Sn$_2$Re$_2$S$_7$Se (P3m1) was studied in PBE+D3(BJ), where its mean density of states in a window of roughly ±0.4 eV centred on E$_F$ equals 0.396 states/eV per atom. Within SevenNet-0 (machine-learned potential), MgCd3Zn2O6 (P3m1) is found to have a bulk modulus of 103 GPa. FeCoPd$_2$ (Fm$\bar{3}$m) was studied in PBEsol, where its a-axis lattice constant equals 5.958 angstrom, its mass per unit volume equals 10.29 g/cm3 and its avg. NN distance r$_{NN}$ equals 2.580 angstrom. Co$_4$GeSi$_3$ (R3) was studied in PBEsol, where its atomic volume equals 10.9 Å³/atom. Within MACE-MPA-0+D3(BJ) (machine-learned potential), CdHgI4 (P-4m2) (-2.25% biaxial strain in the (001) plane) is found to have an atomic volume of 39.3 Å³/atom. Within PBE, LiScAs$_2$O$_7$ (C2) (under uniaxial strain of +1.2% in the [100] direction) is found to have a hole effective mass m$_h$* harmonically averaged over directions of 3.284 m_0. Within HSE06, MgHfO$_3$ (R3c) is found to have a computed bandgap energy of 6.84 eV. Within PBEsol, a sheet of PtO2 (-0.8% biaxial strain in its plane) (remark: without LO-TO splitting) is found to have a highest phonon wavenumber at q = 0 (without LO–TO splitting) of 588 cm^-1. Ba$_3$BPO$_3$ (P6$_3$/mmc) ((0001) plane strained biaxially by +2%) was studied in PBEsol (remark: without LO-TO splitting), where its highest phonon wavenumber at q = 0 (without LO–TO splitting) equals 1159 cm^-1. rocksalt ScAs was studied in PW91, where its atomic volume equals 20.6 Å³/atom. Experiment gives it a volume of 20.39 Å³/atom (diffraction). Within PBEsol, ZrWN (Cm) is found to have an atomic volume of 13.5 Å³/atom. Within SevenNet-l3i5 (machine-learned potential), FeCo$_5$ (P$\bar{3}$m1) is found to have a ΔH$_f$ of 0.07 eV atom⁻¹.